Computed values

crystal; symmetry; case; observed; method; result
SrBi2O6; P-31m, no. 162; at 2.5 gigapascals; -; AM05; calculated smallest direct gap 1.770 eV
Rh6IrPt; P4/mmm, no. 123; -; -; r2SCAN; V/N 14.0 Å^3/atom
ScRh4Ga3; Pmmm, no. 47; -; -; r2SCAN; DOS within ~0.2 eV of EF 0.300 states/eV per atom
Ca2Cu2Cr2TeS5; Pm, no. 6; -; -; HSE06; calculated VBM–CBM gap 1.25 eV
Ga4Al3P2As5; Imm2, no. 44; -; -; vdW-DF2; hole effective mass mh* harmonically averaged over directions 0.189 mₑ
In2AsPS6; Pmmn; -; -; PBEsol; electron effective mass m* 0.81 mₑ
SnClF3; Cmcm, no. 63; at 4 gigapascals; -; r²SCAN+D3(BJ); frequency of the lowest Γ-point optical mode (negative values denote imaginary frequencies) 55.43 1/cm
FeNi3; I4/mmm, no. 139; -; FeNi3 (Pm-3m): ordered moment 2.75 μB (for Fe, neutron diffraction); r²SCAN-L; "DOS within ~0.2 eV of EF 0.766 states/eV per atom; spin polarisation in the vicinity of the Fermi level -58.90 %; largest local spin magnetic moment μ_spin 2.918 μ_B"
C2H6N10S2; P-1; -; -; MACE-MPA-0+D3(BJ) (machine-learned potential); formation energy 0.08 eV per atom
Be4FePb; F-43m, no. 216; -; -; LAK; DOS within ~0.2 eV of EF 0.177 states/eV per atom
A15 Cr3Rh; -; +3% shear deformation between [110] and [001]; unstrained Cr3Rh (A15, Pm-3n): band gap 0 eV (a metal, no gap); HSE06; calculated VBM–CBM gap 0.00 eV
C2N2S2Se; Pnma, no. 62; at 1 gigapascals; -; evGW0@PBEsol; calculated smallest direct gap 4.336 eV
Ni3C; P6322, no. 182; (10-10) in-plane biaxial strain of +0.75%; -; PBEsol; "DOS within ~0.2 eV of EF 0.648 states/eV per atom; E(ε) − E(0) 0.993 meV per atom; average in-plane normal stress (+ tensile, − compressive) 2.209 GPa"
Ca2WSeO8; P2/c; +2.25% uniaxial strain along [100]; -; PBEsol; calculated VBM–CBM gap 3.49 eV
Ti2MoRh; Fm-3m, no. 225; -; -; PBEsol; formation energy -0.52 eV per atom
W; Fm-3m; -; "W (Im-3m): density 19.3 g/cm³ (bulk); W (γ (fcc, A1), Fm-3m): a = 4.13 Å (film, 298 K)"; r2SCAN; "theoretical density 18.79 g/cm3; avg. NN distance rNN 2.843 Å; length of lattice vector a 4.021 Å; average distance from the W site to its 12 nearest neighbors 2.843 Å"